PBEsol gives alpha-rubidium telluride a formation energy of -0.98 eV/atom.

r²SCAN predicts that a (10-10) film of Mn2AlO6 (about 8 Å thick (on the ordered crystal's own axes)) has a work function of 6.43 eV.

PET-OMat-S (machine-learned potential) gives Pb4CdS5 (I4/m) a lowest optical phonon at the zone centre (negative if imaginary) of -49.51 cm⁻¹.

PBEsol predicts that a sheet of SnGeTe3 has a work function of 4.87 eV.

PBEsol predicts that KCa$_{2}$BiO$_{5}$ (Immm) has a mean electronic relative permittivity of 4.049 and a long-wavelength refractive index (mean over directions) of 2.012.

TM gives ordered Au$_{4}$Cu$_{3}$In$_{0.5}$Ga$_{0.5}$ (Cmmm) (remark: doubtful: it includes the strain energy of another functional's geometry) a formation energy of -0.08 eV/atom.

PBEsol predicts that Al$_{3}$Ga$_{2}$N$_{3}$As$_{2}$ (C2) has a mean electron effective mass of 0.13 m_e.

SOGGA11 predicts that neutral Sn on the Pt site (next to 3 Lu and 6 Sn) in LuPtSn (P31m) (relative to the pure elements, supercell of 27 atoms) (remark: doubtful: it includes the strain energy of another functional's geometry) has a formation energy of 3.37 eV.

LDA gives the (001) surface of Al12Si (Im-3) (7.6 Å film) a work function of 4.20 eV.

HISS predicts that the (100) surface of BaAgSF (P4/nmm) (12.6 Å film) has an electron affinity of 2.01 eV.

HSE06 predicts that a Nb-on-Sn substitution in Ba$_{3}$MnSn$_{2}$O$_{9}$ (P-3m1) (1 of 4 replaced) has a net spin moment of the cell of 7 μB and a largest spin moment on one atom of 3.303 μB.

HSE06 predicts that a neutral O vacancy (site 1 of 3) in BaBiBO4 (P-1) (28-atom cell, from the pure elements) has a formation energy of 5.69 eV.

LDA predicts that a Cu-on-Si substitution (site 5 of 5) in silicon carbide (SiC) (P3m1) (1 of 35 replaced) (remark: doubtful: it includes the strain energy of another functional's geometry) has a substitution energy of 5.48 eV.

WC predicts that a Si-on-Sb substitution in ScNi$_{2}$Sb (Fm-3m) (1 of 8 replaced) has a density of states within about 0.4 eV of the Fermi level of 0.498 states/eV per atom.

DD-PBE0 predicts that La$_{2}$SnO$_{5}$ (Pbam) has a calculated widest gap near the Fermi level of 4.143 eV and a calculated gap between filled and empty levels of 4.143 eV.

r²SCAN predicts that an O-on-N substitution (site 5 of 6) in HfZr$_{4}$NbN$_{6}$ (P3m1) (1 of 18 replaced) has a lattice constant a of 3.221 Å, a lattice constant c of 15.72 Å, a mean distance from the doped site to its 6 nearest neighbours of 2.362 Å and a change in volume per atom of 0.232 %.

optPBE-vdW predicts that Co$_{7}$Ga$_{3}$ (C2/m) has a calculated band gap of 0.00 eV.

r²SCAN gives a neutral Au monovacancy (next to 4 Al and 8 Pd) in Pd$_{4}$Au$_{3}$Al (I4/mmm) (relative to the pure elements, supercell of 32 atoms) a formation energy of 0.97 eV.

HSEsol predicts that the (10-10) surface plane of Mg$_{2}$Rh (P-62m) (19.4 Å slab) has a work function of 3.75 eV.

rVV10 gives the (1 0 0) surface plane of AuAl (Pnma) (12.4 Å slab) (remark: doubtful) a density of states within about 0.2 eV of the Fermi level of 0.384 states/eV per atom.

PBEsol gives the (0 1 0) surface plane of double perovskite Sr$_{2}$CeIrO$_{6}$ (8.8 Å slab) a calculated band gap of 0.00 eV. When bulk Sr2CeIrO6 (P21/c) is measured, the band gap is 0.3 eV (activation fit to high-temperature resistivity).

PBEsol gives BaLaNO (R3m) a volume of 19.4 Å³/atom.

r²SCAN+SOC gives ordered BaSn$_{2.75}$Ge$_{0.25}$ (Imm2) (remark: doubtful: it includes the strain energy of another functional's geometry) a formation energy of -0.46 eV/atom.

r²SCAN+D3(BJ)-ATM gives hexagonal WSi2 (P6222) a calculated gap between filled and empty levels of 0.125 eV.

TASK predicts that neutral interstitial Cs in CsGaH$_{4}$ (Pnma) (48-site supercell) (remark: doubtful) has a net spin moment of the cell of 1.003 μB.

MACE-MPA-0 (machine-learned potential) predicts that a Ge-on-Ga substitution (site 2 of 3) in ordered Ga$_{0.75}$Al$_{0.25}$As$_{0.5}$Sb$_{0.5}$ (P1) (1 of 12 replaced) has a substitution energy of 0.79 eV.

PBEsol gives CaPtAl (P4/nmm) a density of states within about 0.4 eV of the Fermi level of 0.519 states/eV per atom.

LDA predicts that the (0 1 0) surface plane of ordered LiBr$_{0.5}$I$_{0.5}$ (Cm) (6.5 Å slab) has an ionization energy of 6.51 eV.

SG4 gives the (0 0 1) surface plane of Pt$_{7}$Ag$_{4}$ (C2/m) (6.7 Å slab) (remark: doubtful: it includes the strain energy of another functional's geometry) a surface energy of 1.89 J/m2.

PBEsol+DMFT predicts that Ba$_{2}$LaRhO$_{6}$ (Fm-3m) has a largest lasting moment of a d shell in the paramagnet of 1.429 μB and a largest instantaneous moment of a d shell of 1.913 μB.

HSE06 gives the (10-10) surface of Zr2V3Ru (P63/mmc) (13.6 Å film) a work function of 3.35 eV.

PBEsol gives Fe2Pt3Ni (P4/mmm) a net magnetic moment of 1.19 μB/atom.